First-principles data

GLLB-SC predicts that zinc-blende CdSe [F-43m, #216] has a CBM effective mass of 0.09 m0. Experimentally, CdSe (F-43m) has an electron mass of 0.119 m_e (film, doped, 10.5 nm, 4.2 K, cyclotron resonance).